With r2SCAN+U, we obtain for MnAgF3 (space group C2/m, no. 12) a V/N of 13.6 Å³ per atom.
With r2SCAN+U, we obtain for FeZn2O3 (space group P21, no. 4) a V/N of 12.0 Å³ per atom.
With r2SCAN+U, we obtain for NiKO2 (space group P21/c, no. 14) a V/N of 11.7 Å³ per atom.
With HSE, we obtain for stannite ZnCu2SiS4 (space group I-42m, no. 121) a V/N of 18.3 Å³ per atom. Measurements on ZnCu2SiS4 (Pmn21) find a volume of 18.26 Å³/atom (296 K, diffraction).
With r2SCAN+rVV10, we obtain for SnSrBa2N (space group Cmcm, no. 63) a V/N of 32.3 Å³ per atom.
Calculations on Pd3In (space group P63/mmc) with GGA-PBE yield a V/N of 16.5 Å³ per atom.
With r2SCAN+U, we obtain for Mn2CsF6 (space group Pmmm, no. 47) a V/N of 15.7 Å³ per atom.
Calculations on KRuO3 (space group Fd-3m) with r²SCAN yield a V/N of 13.7 Å³ per atom.
Calculations on GaRhMn (space group P63/mmc, no. 194) with r²SCAN yield a V/N of 14.2 Å³ per atom.
Calculations on Sc2MoCo3Sb3 (space group P3m1) with GGA-PBE yield a V/N of 18.1 Å³ per atom.
With r2SCAN+rVV10, we obtain for Mn5As2Se2 (space group P3m1) a V/N of 22.4 Å³ per atom.
Calculations on BiAgOS (space group Pcca, no. 54) with r2SCAN+rVV10 yield a V/N of 17.8 Å³ per atom.